First-principles data

- MnCu5As (P4/mmm): PBEsol volume 13 Å^3/atom
- Al2ZnNi5 (Cmmm, orthorhombic): PBEsol volume 11 Å^3/atom
- VKN2 (Fd-3m, cubic): HSE06 volume 17 Å^3/atom
- ReMo3S8 (P-6m2, hexagonal): r²SCAN+D3(BJ) volume 18 Å^3/atom
- Ta2O5 (Pmma, orthorhombic): r2SCAN volume 12 Å^3/atom [experiment: Ta2O5 (Pmmm): volume = 12.73 Å³/atom (diffraction)]
- ReWCr10 (P-1), +2% biaxial strain in the (001) plane: r²SCAN+rVV10 volume 12 Å^3/atom
- Mg3Zr2Hf (I4/mmm, tetragonal), -1% equibiaxial strain in (110): PBEsol volume 21 Å^3/atom
- BiTe (Fm-3m): AM05 volume 33 Å^3/atom [experiment: volume = 33.85 Å³/atom (diffraction)]
- TlSnSbBr6 (P312): SCAN+rVV10 volume 37 Å^3/atom
- Cu5Cr (Cmmm, orthorhombic): LDA volume 11 Å^3/atom
- cristobalite-type GeO2 (P4_12_12, tetragonal), +2.4% equibiaxial strain in (100): MACE-MPA-0+D3(BJ) (machine-learned potential) volume 16 Å^3/atom [experiment: unstrained GeO2 (P42/mnm): volume = 9.26 Å³/atom (diffraction)]
- L12 Ir3Ti (Pm-3m, cubic), at p = 2 GPa: PET-OMAD-S (machine-learned potential) volume 14 Å^3/atom [experiment: Ir3Ti (Pm-3m) at ambient pressure: volume = 14.21 Å³/atom (diffraction)]
- Al3Ru (P6_3/mmc, hexagonal), +2% equibiaxial strain in (11-20): PBEsol volume 16 Å^3/atom
- Sn4AuP2 (C2/m, monoclinic): rev-vdW-DF2 volume 26 Å^3/atom
- Pb3TaTi2O9 (P-3m1): PBEsol volume 12 Å^3/atom
- WYN3 (C2/m, monoclinic): r2SCAN volume 14 Å^3/atom
- UBC (Cmcm), +2.4% biaxial strain in the (001) plane: PBEsol+SOC volume 12 Å^3/atom
- tetragonal GaAgS2, +0.8% equibiaxial strain in (100): HSE06 volume 22 Å^3/atom [experiment: unstrained GaAgS2 (I-42d): volume = 21.15 Å³/atom (diffraction)]
- Zn2AuAgY4 (Pmm2, orthorhombic): PBEsol volume 22 Å^3/atom
- In2AlMnSr (P4/mmm, tetragonal): PBEsol (remark: not the ground state; doubtful) volume 23 Å^3/atom
- Na2AgCl3 (P-3m1, trigonal): PET-OMAD-S (machine-learned potential) volume 21 Å^3/atom
- Ru5Ge (Cmmm, orthorhombic): PBEsol volume 14 Å^3/atom
- GaIn4N2As3 (Cm, monoclinic): r2SCAN volume 21 Å^3/atom
- MgGeO2 (I4mm, tetragonal): HSE06+D3(BJ) volume 14 Å^3/atom